[rVV10] BaSeI (Immm): atomic volume = 40.9 Å3/atom
[DFT-PBEsol] Mo2TiNbSi4 (Pm): atomic volume = 14.4 Å3/atom
[DFT-HSE06] Bi2AuGa (R3m), at p = 6 GPa: atomic volume = 28.1 Å3/atom
[Stillinger-Weber (force field)] Zn2SeTe (P3m1), at p = 2 GPa: atomic volume = 24.9 Å3/atom
[DFT-PBEsol] AlGaP2 (P-4m2), +1% (001) biaxial strain: atomic volume = 20.5 Å3/atom
[r2SCAN+rVV10] Cr3N (P6_322), -3% (0001) biaxial strain: atomic volume = 9.6 Å3/atom
[PET-MAD-S 1.6 (machine-learned potential)] SnV3C2 (P6_3/mmc): atomic volume = 11.8 Å3/atom
[rVV10] AlGaSr2 (R3m): atomic volume = 35.0 Å3/atom
[DFT-PBEsol] Mg2SiSe4 (Fd-3m), at p = 1.5 GPa: atomic volume = 21.5 Å3/atom
[rVV10] SbNS2F6 (C2/m), at p = 2 GPa: atomic volume = 15.1 Å3/atom
[DFT-r2SCAN] YAgTe2 (P3m1): atomic volume = 31.9 Å3/atom
[DFT (LDA)] AgTi2 (I4/mmm), -2% axial strain in the [100] direction: atomic volume = 15.9 Å3/atom
[DFT (LDA)] MgCa2Te3 (P-3m1): atomic volume = 28.2 Å3/atom
[PET-OMat-S (machine-learned potential)] In2Au4AsBi (I4/mmm) (remark: doubtful: it relaxed to a cell whose proportions differ from the given one's by over 8%): atomic volume = 23.6 Å3/atom
[optB86b-vdW] AlLu (Pm-3m), +1.6% axial strain in the [001] direction: atomic volume = 21.2 Å3/atom
[GAM] Ca2Ba2SiGeS8 (Pm): atomic volume = 26.3 Å3/atom
[DFT (LDA)] Co3YB2 (P6/mmm): atomic volume = 10.3 Å3/atom; vs measured: volume = 11.18 Å³/atom (diffraction)
[PET-OMat-S (machine-learned potential)] TiSiC2 (P-4m2), at p = 15 GPa: atomic volume = 11.1 Å3/atom
[DFT-PBEsol] CuPtAgAl (F-43m): atomic volume = 14.4 Å3/atom
[DFT-PBEsol] GaSc2N3 (Pmmm): atomic volume = 10.7 Å3/atom
[ωB97X] chalcopyrite ZnSnN2 (I-42d), at 2.5 GPa: atomic volume = 13.4 Å3/atom
[r2SCAN+D4] ThAgLiTl2O4 (Cm): atomic volume = 19.1 Å3/atom
[DFT-PBEsol] In2RuFeSc2 (Amm2), +3.6% axial strain in the [100] direction: atomic volume = 17.5 Å3/atom
[DFT-PBEsol] Al5V (P6_322): atomic volume = 15.0 Å3/atom
[PET-MAD-S 1.6 (machine-learned potential)] Rh5Ti (Cmmm), -1% axial strain in the [001] direction: atomic volume = 13.9 Å3/atom
[MS-PBEl] AuSrSb (P-6m2): atomic volume = 29.0 Å3/atom; vs measured: AuSrSb (P63/mmc): volume = 27.40 Å³/atom (diffraction)
[optPBE-vdW] MgBaO2 (P3_121): atomic volume = 17.3 Å3/atom
[DFT-r2SCAN] CuKH2 (I-42d): atomic volume = 13.3 Å3/atom
[r2SCAN+SOC] Hf2RuCu (Fm-3m): atomic volume = 16.9 Å3/atom
[DFT-PBEsol] Ga2Cu4Pt5Ni (C2/m), at p = 4 GPa: atomic volume = 13.0 Å3/atom
[HSEsol] Li3TaSe3S (Cm): atomic volume = 23.6 Å3/atom
[DFT-PBEsol] ZnNiCo2N (P4/mmm): atomic volume = 10.0 Å3/atom